Simulation summary

## ZrHfSrBaO6 (No. 47), under +2.25% shear between [001] and [010]
PBEsol results
remark: doubtful: the cells may differ in a second way, such as a distortion that only some of them made, so their differences needn't come from the stated change
avg. NN distance r_NN: 2.209 angstrom
shortest Hf nearest-neighbour distance: 2.051 angstrom
maximum first-shell bond length around hafnium: 2.099 angstrom

## SnSiO4 (P2), -1.2% biaxial strain in the (100) plane
MACE-MPA-0 (machine-learned potential) results
energy difference ΔE with respect to the unstrained lattice: 0.788 meV per atom
average in-plane stress (σ_xx + σ_yy)/2 (tensile > 0): -0.701 GPa

## ZnCdMg4O6 (No. 10), under 12 GPa pressure
PBEsol results
remark: without LO-TO splitting
top zone-centre optical mode: 658 cm^-1

## CoAg (P3m1)
PBEsol results
atomic volume: 13.7 Å3/atom

## BiNbSi2 (P63mc)
WC results
density of electronic states g(E) within roughly 0.2 eV on either side of the Fermi level: 0.480 states/eV per atom

## PdCs2F6 (No. 225)
HSEsol results
calculated E_g: 4.45 eV

## HgCd4S5 (No. 156), +0.8% uniaxial strain parallel to [0001]
PET-OMAD-S (machine-learned potential) results
atomic volume: 24.9 Å3/atom

## W3MoTe8 (No. 44)
rev-vdW-DF2 results
remark: without LO-TO splitting
top zone-centre optical mode: 270 cm^-1

## CrTiN2 (No. 10)
MACE-MPA-0 (machine-learned potential) results
remark: without LO-TO splitting
top zone-centre optical mode: 474 cm^-1

## MoSeTe (No. 186), (0001) in-plane biaxial strain of -0.8%
PBE+D3(BJ) results
remark: without LO-TO splitting
top zone-centre optical mode: 324 cm^-1

## Hf4Ge3Sn (No. 160)
PET-MAD-S 1.6 (machine-learned potential) results
remark: doubtful: it relaxed to a cell whose proportions differ from the given one's by over 8%
formation energy per atom: -0.46 eV atom⁻¹

## Cu2AuAl (Fm-3m), at 7.5 GPa
PBE results
density of electronic states g(E) within roughly 0.2 eV on either side of the Fermi level: 0.258 states/eV per atom
Fermi-surface average of v_F: 12.47 10⁵ m/s

## L10 NiCo
rev-vdW-DF2 results
atomic volume: 10.6 Å3/atom

## Pt7Ag (Fm-3m)
PBEsol results
formation energy per atom: 0.00 eV atom⁻¹

## PdFe7 (No. 65), +1% uniaxial strain parallel to [100]
PBE results
atomic volume: 12.3 Å3/atom

## ZnHg4Te5 (No. 119), (110) in-plane biaxial strain of +2.25%
PBE results
a: 4.631 angstrom
unit-cell parameter c: 33.58 angstrom
ρ: 6.952 g cm⁻³
avg. NN distance r_NN: 2.845 angstrom
shortest Zn nearest-neighbour distance: 2.739 angstrom
maximum first-shell bond length around zinc: 2.739 angstrom

## InGaN2 (P4/mmm), on the lattice of InScN2
PBEsol results
compression modulus: 139 GPa

## cubic lithium sulphide
PBE results
atomic volume: 15.4 Å3/atom
experimental value: volume = 15.62 Å³/atom (diffraction)

## α-sodium disulfide
PBE results
a: 7.671 angstrom
unit-cell parameter c: 5.383 angstrom
ρ: 1.999 g cm⁻³
avg. NN distance r_NN: 2.523 angstrom
smallest separation between any sodium atom and another atom: 2.860 angstrom
experimental value: a = 7.629, c = 5.394 Å (α, Na2O2 type, X-ray diffraction), density = 2.01 g/cm³ (α, Na2O2 type)

## AlBN2 (P-3m1)
LDA results
calculated min. direct gap: 1.935 eV

## WMoSe4 (P-3m1)
rev-vdW-DF2 results
CBM effective mass: 0.58 mₑ

## GaIn3Se2S2 (No. 156), under 3 GPa pressure
PBE+D3(BJ) results
lowest ω_opt(Γ) (< 0 if imaginary): 30.20 cm^-1

## CuGaS2 (R3m)
PBE results
total-energy difference E − E_I-42d: 175.0 meV per atom

## SnSiGe2O8 (No. 2)
BLYP results
calculated E_g: 1.12 eV